[r2SCAN+U] Zn2FeV3O11 in #2: pressure derivative of the band gap = -8.2 meV/GPa, calculated hydrostatic deformation potential of the gap (dE_g/dlnV) = 1.08 eV, calculated rate of change of the minimum vertical gap with the natural logarithm of volume = 1.29 eV, logarithmic volume derivative of the magnetic moment = 0.04, bulk modulus of elasticity = 132 GPa
[r2SCAN+rVV10] Cu2MgSiTe4 in #121: pressure derivative of the band gap = 34.9 meV/GPa, calculated hydrostatic deformation potential of the gap (dE_g/dlnV) = -1.92 eV, calculated rate of change of the minimum vertical gap with the natural logarithm of volume = -3.87 eV, bulk modulus of elasticity = 55.0 GPa
[r2SCAN+rVV10] NbSe2Cl2 in P-1: pressure derivative of the band gap = -68.8 meV/GPa, calculated hydrostatic deformation potential of the gap (dE_g/dlnV) = 1.60 eV, calculated rate of change of the minimum vertical gap with the natural logarithm of volume = 1.75 eV, bulk modulus of elasticity = 23.3 GPa
[r²SCAN] La2GeB2O8 in #60: pressure derivative of the band gap = 22.1 meV/GPa, calculated hydrostatic deformation potential of the gap (dE_g/dlnV) = -2.87 eV, calculated rate of change of the minimum vertical gap with the natural logarithm of volume = -2.98 eV, bulk modulus of elasticity = 130 GPa
[r²SCAN] Li2Al2Si3O10·2H2O in #43: pressure derivative of the band gap = 104 meV/GPa, calculated hydrostatic deformation potential of the gap (dE_g/dlnV) = -4.40 eV, calculated rate of change of the minimum vertical gap with the natural logarithm of volume = -4.40 eV, bulk modulus of elasticity = 42.3 GPa
[r2SCAN+U] Ba3Ni6V2O8(AsO4)4 in #1: pressure derivative of the band gap = 1.2 meV/GPa, calculated hydrostatic deformation potential of the gap (dE_g/dlnV) = -0.07 eV, logarithmic volume derivative of the magnetic moment = 0.02, bulk modulus of elasticity = 58.2 GPa
[r²SCAN] Ca2(O2)F2 in C2/m: pressure derivative of the band gap = 34.6 meV/GPa, calculated hydrostatic deformation potential of the gap (dE_g/dlnV) = -3.26 eV, calculated rate of change of the minimum vertical gap with the natural logarithm of volume = -2.79 eV, bulk modulus of elasticity = 94.3 GPa
[r²SCAN] La3PdGa5O14 in #150: pressure derivative of the band gap = 9.0 meV/GPa, calculated hydrostatic deformation potential of the gap (dE_g/dlnV) = -1.27 eV, calculated rate of change of the minimum vertical gap with the natural logarithm of volume = -2.11 eV, bulk modulus of elasticity = 142 GPa
[r²SCAN] Er2Sn2O7 in Fd-3m (remark: 4f levels left out): pressure derivative of the band gap = 34.9 meV/GPa, calculated hydrostatic deformation potential of the gap (dE_g/dlnV) = -6.72 eV, calculated rate of change of the minimum vertical gap with the natural logarithm of volume = -6.72 eV, bulk modulus of elasticity = 193 GPa [measured: bulk modulus 193 GPa (polycrystal, ultrasonic resonance)]
[r2SCAN+U] MnP2O7 in #14: pressure derivative of the band gap = 71.1 meV/GPa, calculated hydrostatic deformation potential of the gap (dE_g/dlnV) = -5.90 eV, logarithmic volume derivative of the magnetic moment = 0.27, bulk modulus of elasticity = 83.0 GPa
[r²SCAN] Ag2Al2GeO6 in #12: pressure derivative of the band gap = 21.8 meV/GPa, calculated hydrostatic deformation potential of the gap (dE_g/dlnV) = -2.97 eV, calculated rate of change of the minimum vertical gap with the natural logarithm of volume = -2.52 eV, bulk modulus of elasticity = 136 GPa
[r²SCAN] GaMo4Te4S4 in F-43m: pressure derivative of the band gap = -24.3 meV/GPa, calculated hydrostatic deformation potential of the gap (dE_g/dlnV) = 1.51 eV, calculated rate of change of the minimum vertical gap with the natural logarithm of volume = 0.56 eV, logarithmic volume derivative of the magnetic moment = 0.47, bulk modulus of elasticity = 62.2 GPa
[r2SCAN+rVV10] Sr2HfS4 in #55: pressure derivative of the band gap = -40.5 meV/GPa, calculated hydrostatic deformation potential of the gap (dE_g/dlnV) = 2.43 eV, calculated rate of change of the minimum vertical gap with the natural logarithm of volume = 2.43 eV, bulk modulus of elasticity = 59.9 GPa
[r²SCAN] SrCa2Sc6O12 in P-3: pressure derivative of the band gap = 34.3 meV/GPa, calculated hydrostatic deformation potential of the gap (dE_g/dlnV) = -5.42 eV, calculated rate of change of the minimum vertical gap with the natural logarithm of volume = -5.42 eV, bulk modulus of elasticity = 158 GPa
[r²SCAN] SrCrO4 in #88: pressure derivative of the band gap = -2.0 meV/GPa, calculated hydrostatic deformation potential of the gap (dE_g/dlnV) = 0.16 eV, calculated rate of change of the minimum vertical gap with the natural logarithm of volume = 0.20 eV, bulk modulus of elasticity = 77.3 GPa [measured: SrCrO4 (P21/c): pressure slope of the gap 17 meV/GPa (give or take 5, of the indirect edge, by optical absorption, on a single crystal)]
[r²SCAN] Mg7SiN6 in #72: pressure derivative of the band gap = 37.0 meV/GPa, calculated hydrostatic deformation potential of the gap (dE_g/dlnV) = -4.71 eV, calculated rate of change of the minimum vertical gap with the natural logarithm of volume = -5.13 eV, bulk modulus of elasticity = 128 GPa
[r²SCAN] BaSc2O4 in Cmcm: pressure derivative of the band gap = -5.0 meV/GPa, calculated hydrostatic deformation potential of the gap (dE_g/dlnV) = 0.72 eV, calculated rate of change of the minimum vertical gap with the natural logarithm of volume = 0.58 eV, bulk modulus of elasticity = 144 GPa
[r²SCAN] LiBiHfS4 in Imma: pressure derivative of the band gap = -73.0 meV/GPa, calculated hydrostatic deformation potential of the gap (dE_g/dlnV) = 3.46 eV, calculated rate of change of the minimum vertical gap with the natural logarithm of volume = 3.30 eV, bulk modulus of elasticity = 47.3 GPa
[r2SCAN+rVV10] Cs2CuP in #63: pressure derivative of the band gap = -73.9 meV/GPa, calculated hydrostatic deformation potential of the gap (dE_g/dlnV) = 1.66 eV, calculated rate of change of the minimum vertical gap with the natural logarithm of volume = 1.32 eV, bulk modulus of elasticity = 22.5 GPa
[r²SCAN] LaBiO3 in #62: pressure derivative of the band gap = 5.3 meV/GPa, calculated hydrostatic deformation potential of the gap (dE_g/dlnV) = -0.48 eV, calculated rate of change of the minimum vertical gap with the natural logarithm of volume = -0.83 eV, bulk modulus of elasticity = 91.6 GPa
[r²SCAN] BaAuSeF in #67: pressure derivative of the band gap = -17.6 meV/GPa, calculated hydrostatic deformation potential of the gap (dE_g/dlnV) = 0.87 eV, calculated rate of change of the minimum vertical gap with the natural logarithm of volume = 0.77 eV, bulk modulus of elasticity = 49.3 GPa
[r2SCAN+rVV10] Rb2ZnBr4 in #14: pressure derivative of the band gap = 51.6 meV/GPa, calculated hydrostatic deformation potential of the gap (dE_g/dlnV) = -0.79 eV, calculated rate of change of the minimum vertical gap with the natural logarithm of volume = -0.79 eV, bulk modulus of elasticity = 15.3 GPa
[r²SCAN] LaP2 in #9: pressure derivative of the band gap = -7.1 meV/GPa, calculated hydrostatic deformation potential of the gap (dE_g/dlnV) = 0.50 eV, calculated rate of change of the minimum vertical gap with the natural logarithm of volume = -0.04 eV, bulk modulus of elasticity = 70.7 GPa
[r2SCAN+rVV10] C4HBr2NO2 in P21/c: pressure derivative of the band gap = -191 meV/GPa, calculated hydrostatic deformation potential of the gap (dE_g/dlnV) = 2.70 eV, calculated rate of change of the minimum vertical gap with the natural logarithm of volume = 2.57 eV, bulk modulus of elasticity = 14.1 GPa